First-principles data

PET-OMat-S (machine-learned potential) run on ReMn2Sn [Fm-3m] finished: longitudinal wave speed c_L in a polycrystal = 4.772 km/s, speed of sound (shear waves, polycrystal) = 1.809 km/s, Debye temperature Θ_D from the average sound velocity = 253.3 K
PBEsol run on tetragonal strontium titanium trioxide [P4mm], pressure: 6 GPa finished: cell volume per atom = 11 A^3/atom [measured: SrTiO3 (Pm-3m) at ambient pressure: volume 11.91 Å³/atom (diffraction)]
PBEsol+U run on orthorhombic lanthanum orthoniobate [Pmc21] finished: electron band mass = 1.90 m₀
SevenNet-l3i5 (machine-learned potential) run on orthorhombic Zr3GeO8 [Immm] finished: G_VRH = 84.72 GPa, E_Hill = 221.7 GPa
PBE run on TiMoN [Cmmm] finished: density of states within about 0.2 eV of the Fermi energy = 0.780 states/eV per atom
PBEsol run on As2Se3, sheet finished: enthalpy of formation = -0.1 eV/atom
WC run on cubic MoSTe [F-43m] finished: density of states within about 0.4 eV of the Fermi energy = 0.674 states/eV per atom
PBE+D3(BJ) run on tetragonal HgClI [P-4m2] finished: G_VRH = 2.52 GPa, E_Hill = 7.18 GPa, single-crystal elastic constant C11 = 33.49 GPa, single-crystal elastic constant C12 = 9.99 GPa, single-crystal elastic constant C13 = 14.35 GPa
PBEsol run on rocksalt hafnium(III) nitride [Fm-3m] finished: density of states within about 0.2 eV of the Fermi energy = 0.300 states/eV per atom, mean magnitude of the group velocity on the Fermi surface = 11.01 10⁵ m/s, G_VRH = 171.2 GPa, E_Hill = 429.6 GPa, single-crystal elastic constant C11 = 650.3 GPa, single-crystal elastic constant C12 = 112.7 GPa [measured: shear modulus 141 GPa (isotropic average), Young's modulus 464 GPa (NaCl type), C11 679 GPa (rock salt), C12 119 GPa (295 K, neutron scattering)]
PBE run on MnSe2 [Pa-3], spins alternating (001) planes finished: cell volume per atom = 18 A^3/atom
PBE run on hexagonal GaInCu2O5 [P63/mmc] finished: enthalpy of formation = -1.1 eV/atom
LDA run on orthorhombic Mo2S3Te [Imm2] finished: directional harmonic mean hole mass ⟨1/m_h*⟩⁻¹ = 0.862 m₀
MACE-MPA-0 (machine-learned potential) run on tetragonal VTiO4 [I-4m2], ε_biax = +0.75% in the (001) plane finished: cell volume per atom = 12 A^3/atom
LDA (VWN) run on rhombohedral silver tantalate [R-3c], uniaxial strain ∥ [0001]: -1.5% finished: calculated lowest direct bandgap = 1.830 eV
PET-OMat-S (machine-learned potential) run on indium monoantimonide finished: bulk modulus K = 38 GPa [measured: bulk modulus 47 GPa (zincblende)]
GW (G0W0 from PBE) run on tetragonal bismuth oxyselenide [I4/mmm], +4.5% strain along [001], no Poisson relaxation finished: calculated E_g = 1.1 eV
PBE run on rhombohedral Hg2SeTe [R3m], uniaxial strain ∥ [0001]: -2% finished: energy difference ΔE with respect to the unstrained lattice = 2.305 meV atom⁻¹, axial stress under uniaxial loading (tensile positive) = -1.015 GPa
MACE-MPA-0 (machine-learned potential) run on B1 strontium monoxide finished: bulk modulus K = 86 GPa [measured: bulk modulus 88 GPa (rocksalt, adiabatic)]
PET-MAD-S 1.6+D3(BJ) (machine-learned potential) run on rhombohedral bismuth sulphide [R-3m], ε_biax = +1.5% in the (0001) plane finished: energy difference ΔE with respect to the unstrained lattice = 3.414 meV atom⁻¹, mean biaxial stress (tension positive) = 1.379 GPa
LDA run on trigonal Cu3VTi2 [P3m1], pressure: 8 GPa finished: cell volume per atom = 12 A^3/atom
PBEsol run on MgCd2Zn2Te5 [Imm2], +1% biaxial strain in the (001) plane finished: electron band mass = 0.09 m₀
PBE run on trigonal VWHfC3 [P-3m1], pressure: 5 GPa finished: density of states within about 0.4 eV of the Fermi energy = 0.429 states/eV per atom
rigid-ion Morse (force field) run on BaSrZr2O6 [P4/mmm], +3% biaxial strain in the (001) plane, other dimensions held finished: energy difference ΔE with respect to the unstrained lattice = 33.60 meV atom⁻¹, mean biaxial stress (tension positive) = 11.22 GPa
PBE run on monoclinic Ga6PNAs3Sb [Cm], ε_biax = -1% in the (010) plane finished: calculated E_g = 0.0 eV